Simulation summary

We ran HSE06@PBE on ordered Cs1.5K0.5AgSb (space group Pm) and found that its calculated electronic band gap is 1.63 eV.

We ran r²SCAN on TiGe (space group F-43m) and found that its calculated electronic band gap is 0.44 eV.

When SiGe (space group P3m1) (+1.5% shear strain between [1-100] and [0001]) is calculated with GFN1-xTB (tight binding), the calculated electronic band gap is 0.31 eV. Experiment gives Si0.5Ge0.5 (alloy, amorphous) an optical gap of 1.43 eV (film, hydrogenated a-Si,Ge:H, about 50 at.% Ge, magnetron sputtered, Tauc plot).

When Ti5Ge3 (space group P6_3/mcm) (-3% axial strain along [1-100] at fixed cross-section) is calculated with GGA-PBE, the calculated electronic band gap is 0.00 eV. When unstrained Ti5Ge3 (P63/mcm) is measured, the band gap is 0 eV (metallic, no gap).

We ran r²SCAN on Cs2InBiCl6 (space group P4/mmm) (+4.5% [110]/[001] shear strain) and found that its calculated electronic band gap is 0.00 eV.

We ran r2SCAN0 on anatase (titania) (-3% biaxial strain parallel to (001)) and found that its calculated electronic band gap is 5.11 eV. In experiments on unstrained TiO2 (anatase, I41/amd), the band gap is 3.2 eV (bulk).

We ran GGA-PBE on fcc nickel (-1.5% biaxial strain parallel to (111)) and found that its calculated electronic band gap is 0.00 eV. In the lab, unstrained Ni (Fm-3m) shows a band gap of 0 eV (a metal, no gap).

When MgZnSiO4 (space group Imma) is calculated with GGA-PBEsol, the calculated electronic band gap is 3.09 eV.

When GaBP2 (space group P3m1) (-1% biaxial strain parallel to (0001)) is calculated with HSE06@PBE, the calculated electronic band gap is 0.89 eV.

When ordered BaZr0.5Ti0.5O3 (space group Pmm2) is calculated with HSE, the calculated electronic band gap is 3.85 eV. When BaZr0.5Ti0.5O3 (alloy, Pm-3m) is measured, the band gap is 3.3 eV (diffuse reflectance).

When ordered Ba0.5Sr0.5ZrO3 (space group Pmm2) (+3% axial strain along [001] at fixed cross-section) is calculated with PBEsol0, the calculated electronic band gap is 5.58 eV.

We ran GLLB-SC on InAl2P3 (space group Pmm2) (+3% uniaxial strain along [010]) and found that its calculated electronic band gap is 2.42 eV.

When PbTi2SnO6 (space group P4/mmm) is calculated with rSCAN, the calculated electronic band gap is 1.53 eV.

When CaBi2O4 (space group Imma) is calculated with PBE0@PBE, the calculated electronic band gap is 3.18 eV.

We ran HSE on Pb3SnO (space group Pm-3m) and found that its calculated electronic band gap is 0.00 eV.

When SiC (space group P3m1) is calculated with GW (G0W0@PBE), the calculated electronic band gap is 1.29 eV. In experiments on SiC (α, P63mc), the band gap is 3.02 eV (indirect).